| formula | symmetry | system | measured | functional | remark | result |
|---|---|---|---|---|---|---|
| Au2PbSnO4 | P-3m1 | - | - | WC | - | computed band gap 0.00 eV |
| HfNb2CN2 | P3m1 | - | - | PET-OMAD-S (machine-learned potential) | - | bulk modulus 265 GPa |
| CdMnSSe | Cm | biaxially strained by -1% in the (001) plane | - | DFT (PBEsol) | - | computed band gap 0.21 eV |
| Pb2SnSe4 (lead tin selenide) | Ama2 | - | - | MACE-MPA-0 (machine-learned potential) | - | lowest optical phonon at the zone centre (negative if imaginary) 18.44 cm⁻¹ |
| ZnSiBi2 | R3m | - | - | DFT (PBE) | - | lattice constant a 4.510 Å; lattice constant c 21.76 Å; density 6.647 g/cm³; mean distance to the nearest neighbour 2.716 Å |
| La2CoHfO6 (lanthanum cobalt hafnium oxide) | P4/mmm | - | - | DFT (PBEsol) | - | energy of formation -2.94 eV/atom |
| L12 TiPd3 | Pm-3m | - | volume = 13.94 Å³/atom (diffraction) | PET-OMAD-S (machine-learned potential) | - | volume 14.5 Å³/atom |
| SnPtS2Se2 | - | two-dimensional structure, ΔL/L0 = +2% along the in-plane direction orthogonal to a shortest lattice vector, other dimensions clamped | - | DFT (r2SCAN) | - | hole mass (harmonic mean over directions) 0.425 m_e; energy relative to the unstrained cell 3.840 meV/atom; uniaxial stress, positive in tension 1.607 N/m |
| SnCO4 | I-4 | +1.2% biaxial strain in the (001) plane | - | DFT (PBE) | - | strain normal to the (001) plane -1.875 % |
| triphylite (lithium ferrophosphate) | - | biaxially strained by -0.5% in the (001) plane | unstrained LiFePO4 (Pnma): volume = 10.39 Å³/atom (293 K, diffraction) | DFT (PBEsol) | - | volume 10.1 Å³/atom |
| HfRuB | P-62m | - | - | optB88-vdW | - | volume 13.2 Å³/atom |
| ordered Ba0.5Sr0.5H2 | P4/mmm | - | - | DFT (PBEsol) | without LO-TO splitting | top optical phonon 959 cm-1 |
| silicon dicarbide | P-3m1 | biaxially strained by +0.5% in the (0001) plane | - | DFT (PBEsol) | without LO-TO splitting | top optical phonon 1162 cm-1 |
| Ti4NiP | P4/mcc | - | - | PET-OMat-S (machine-learned potential) | - | shear modulus (Hill average) 54.98 GPa; Young's modulus (Hill average) 146.1 GPa; elastic constant C11 214.3 GPa; elastic constant C12 138.1 GPa; elastic constant C13 84.61 GPa; elastic constant C33 238.9 GPa |
| M'-YTaO4 | P2/c | +1% biaxial strain in the (010) plane | unstrained YTaO4 (P2/c): volume = 12.25 Å³/atom (diffraction) | PET-OMat-S (machine-learned potential) | - | volume 12.7 Å³/atom |
| PbSn4S5 | I4/mmm | - | - | DFT-LDA | - | volume 23.4 Å³/atom |
| ordered Ga0.5Al0.5N | P3m1 | - | - | DFT (PBE) | - | lattice constant a 3.173 Å; lattice constant c 10.28 Å; density 4.622 g/cm³; mean distance to the nearest neighbour 1.925 Å; shortest distance from Al to its first shell of neighbours 1.909 Å; longest distance from Al to its first shell of neighbours 1.924 Å |
| KMgYN2 (potassium magnesium yttrium nitride) | P-4m2 | at 3 gigapascals | - | DFT (PBE) | - | computed smallest direct gap 1.699 eV |
| cubic AlBiO3 | - | - | AlBiO3 (perovskite, R3c): density = 8.201 g/cm³ (from unit-cell volume) | DFT (r2SCAN) | - | lattice constant a 3.757 Å; density 8.890 g/cm³; mean distance to the nearest neighbour 2.034 Å |
| ordered MgS0.75Te0.25 | P3m1 | - | - | DFT (PBEsol) | - | bulk modulus 50 GPa |
| ordered Si0.5Ge0.5 | P3m1 | - | - | DFT (PBE) | - | shear modulus (Hill average) 54.93 GPa; Young's modulus (Hill average) 132.4 GPa; elastic constant C11 155.3 GPa; elastic constant C12 41.36 GPa; elastic constant C13 27.45 GPa |
| Ba2SrTi3O9 (barium strontium titanium oxide) | P4mm | - | - | PET-MAD-S 1.6 (machine-learned potential) | - | volume 12.6 Å³/atom |
| NaGaSe2 | I-42d | - | - | HSEsol | - | computed smallest direct gap 2.701 eV |
| Cu2Al3 | Immm | -0.8% uniaxial strain along [100] | - | DFT (PBEsol) | - | longest distance from Al to its first shell of neighbours 2.890 Å; mean transverse strain 0.331 % |
| nickel monoaluminide | P4/mmm | using the TiAl cell parameters | unstrained NiAl (Pm-3m): Poisson's ratio = 0.313 (298 K) | SevenNet-0 (machine-learned potential) | - | elastic constant C44 2.16 GPa; Poisson's ratio (Hill average) -0.336 |
| Au2PbS3 (gold lead sulfide) | Cc | - | - | HSE06@PBE | - | computed smallest direct gap 0.864 eV |
| L10 AuCu | - | - | - | PBE+SOC | - | computed band gap 0.00 eV |
| Mg7La intermetallic | P4/mmm | biaxially strained by +1% in the (001) plane | - | PBE+SOC | - | density of states at the Fermi level 0.547 states/eV per atom |
| Si3C5 | P-43m | - | - | DFT-LDA | - | computed band gap 1.38 eV |
| MgPdF4 (magnesium palladium fluoride) | Cmmm | biaxially strained by +1% in the (010) plane | - | DFT (PBE) | - | lattice constant a 6.810 Å; lattice constant b 6.725 Å; lattice constant c 3.416 Å; density 4.388 g/cm³; mean distance to the nearest neighbour 2.057 Å; shortest distance from F to its first shell of neighbours 2.001 Å |
| magnesium metagermanate | P4mm | - | - | DFT (r2SCAN) | doubtful | hole mass (harmonic mean over directions) 1.169 m_e |
| Mg3CdN2I2 | Cmm2 | ε_[010] = +1.6%, uniaxial | - | PET-OMat-S (machine-learned potential) | - | volume 23.2 Å³/atom |